Within PBEsol, the (101) surface of V4Ru4Ir5 (space group I4/m) (10.5 Å film) is found to have a calculated VBM–CBM gap of 0.00 eV.
AgCrTi2 (110) (space group P4/mmm, tetragonal) (4.3 Å slab) was studied in PBEsol, where its calculated VBM–CBM gap equals 0.00 eV.
Within HSE06, the (101) surface of ZrTa2Si2 (space group P4/mbm) (9.3 Å film) is found to have a calculated VBM–CBM gap of 0.00 eV.
Within PBEsol, ordered Hg0.4Zn0.6Te (100) (space group I-4m2, tetragonal) (8.8 Å slab) is found to have a calculated VBM–CBM gap of 0.93 eV.
Within HSE06, Pb2SrTe3 (space group C2/m, monoclinic) is found to have a calculated VBM–CBM gap of 1.71 eV.
AlAgYLa (110) (space group P4mm, tetragonal) (7.6 Å slab) was studied in HSE06, where its calculated VBM–CBM gap equals 0.00 eV.
FeCo2Pt5Ni2 (space group P4/mmm) was studied in HSE06, where its calculated VBM–CBM gap equals 0.00 eV.
A (001)-oriented film of Fe2NiSe4 (approx. thickness 10 Å, S instead of the outermost Se) was studied in r²SCAN (remark: doubtful), where its calculated VBM–CBM gap equals 0.00 eV.
Within HSEsol, the (010) surface of InAl3AsSb3 (space group Cm) (8.7 Å film) is found to have a calculated VBM–CBM gap of 1.42 eV.
Within PBEsol+DMFT, Co5Cu7 (space group Cmmm) is found to have a calculated VBM–CBM gap of 0.00 eV.
Measurements on AgCl (Fm-3m) find a band gap of 3.0 eV. Within HSE06, AgCl (space group R3m, rhombohedral) is found to have a calculated VBM–CBM gap of 2.64 eV.
HgZn2S3 (space group Cmc21, orthorhombic) was studied in M08-HX, where its calculated VBM–CBM gap equals 4.67 eV.